Computed values

SnGe9Si6 [P3m1], +2.4% biaxial strain in the (0001) plane, other dimensions held by GFN1-xTB (tight binding) (remark: doubtful: the gap is so narrow that the bands may be crossed or inverted) -> computed lowest direct band-gap energy E_dir 0.180 eV
anatase titanium dioxide by DFT (PBEsol) -> computed lowest direct band-gap energy E_dir 2.440 eV [observed: smallest direct gap 3.5 eV (anatase)]
alpha-germanium monosulfide, +3% biaxial strain in the (100) plane, other dimensions held by PBE0@PBE -> computed lowest direct band-gap energy E_dir 2.714 eV [observed: unstrained GeS (Pnma): smallest direct gap 1.59 eV (single crystal, 295 K, photoreflectance)]
GaAlN2 [P3m1], +4.5% biaxial strain in the (0001) plane, other dimensions held by DFT (PBEsol) -> computed lowest direct band-gap energy E_dir 2.100 eV
rubidium cadmium bromide [P6_3mc] by DFT (PBEsol) -> computed lowest direct band-gap energy E_dir 2.684 eV
SnZrCs4I12 [R-3m] by MS2 -> computed lowest direct band-gap energy E_dir 1.000 eV
indium nitride [P-6m2], started as P-6m2 by PBE0 -> computed lowest direct band-gap energy E_dir 0.349 eV [observed: InN (wurtzite, P63mc): band gap 0.7 eV (298 K, approximate)]
Cd5S3Te2 [I-4m2] by DFT (r2SCAN) -> computed lowest direct band-gap energy E_dir 0.854 eV
CaBaF4 [P4/mmm] by HSE06@PBE -> computed lowest direct band-gap energy E_dir 8.544 eV
GaBAsP [R3m], +0.75% uniaxial strain along [1-100] by DFT (r2SCAN) -> computed lowest direct band-gap energy E_dir 1.398 eV
Al2AsP [P-4m2] by DFT (r2SCAN) -> computed lowest direct band-gap energy E_dir 1.826 eV
Cd5ZnO6 [P-3m1] by r2SCAN+D4 -> computed lowest direct band-gap energy E_dir 0.192 eV